Calculated properties

1. Sr2Co2ScN3 (strontium cobalt scandium nitride) (space group #36): DFT-r2SCAN enthalpy of formation -0.92 eV/atom
2. intermetallic ZrFeSn2 (space group #55): DFT-r2SCAN V/N 19.6 Å^3/atom
3. 1T-VSe2: r2SCAN+D4 enthalpy of formation -0.85 eV/atom
4. TiFe4ZnSi2 (titanium iron zinc silicide) (space group #123): DFT-r2SCAN (remark: the magnetic order is undecided) net magnetization 0.13 μ_B/atom
5. MgMn4Ge3 (magnesium manganese germanide) (space group #63): DFT-r2SCAN V/N 15.1 Å^3/atom
6. Ti2NiGe2 (space group C2/m): DFT-r2SCAN (remark: the magnetic order is undecided) maximum magnetic moment on an individual atom 0.09 μ_B, net magnetization 0.02 T, absolute spin polarisation at the Fermi level 17 %, lowest energy among non-FM spin configurations, referenced to FM 1 meV per magnetic atom
7. intermetallic Mn5Co2Al(113) (space group #129): DFT-r2SCAN surface energy σ 2.16 J/m^2
8. Li2C2 (lithium carbide) (space group #71), ion: Li, by: vacancy, directions: 1: r2SCAN (on a learned potential's structures, which DFT didn't relax again where its forces were small, with any size correction from that potential's own relaxations) (remark: here with no correction for the supercell's size) migration energy for vacancy-mediated Li diffusion along the most favorable pathway 0.45 eV
9. N2S3Cl (space group Pbca): r2SCAN+rVV10 V/N 18.9 Å^3/atom; vs measured: volume 19.44 Å³/atom (diffraction)
10. SrCrTiO6 (strontium chromium titanium oxide) (space group #2): DFT-r2SCAN mass density 4.01 g/cm^3, energy above the convex hull of competing phases 63 meV/atom, cohesive energy (E_coh) 5.75 eV/atom
11. SrAlSbO4 (space group #14): DFT-r2SCAN mass density 4.67 g/cm^3, energy above the convex hull of competing phases 75 meV/atom, cohesive energy (E_coh) 5.36 eV/atom
12. Ba2In2SnN4 (barium indium tin nitride) (space group #12): DFT-r2SCAN maximum magnetic moment on an individual atom 0.24 μ_B, net magnetization 0.00 T, absolute spin polarisation at the Fermi level 0.00 %
13. Ru3P4 (ruthenium phosphide) (space group #187): r2SCAN+rVV10 calculated electronic band gap 0.00 eV
14. Mg2(CH2O2N)(BO3) (space group #40), (110) slab: r2SCAN+rVV10 surface energy σ 0.63 J/m^2
15. Nd3Tb3CrBiTe (space group P-6): DFT-r2SCAN (remark: 4f moments left out) net magnetization 0.12 μ_B/atom
16. AuScGeO5 (space group #51): DFT-r2SCAN enthalpy of formation -1.89 eV/atom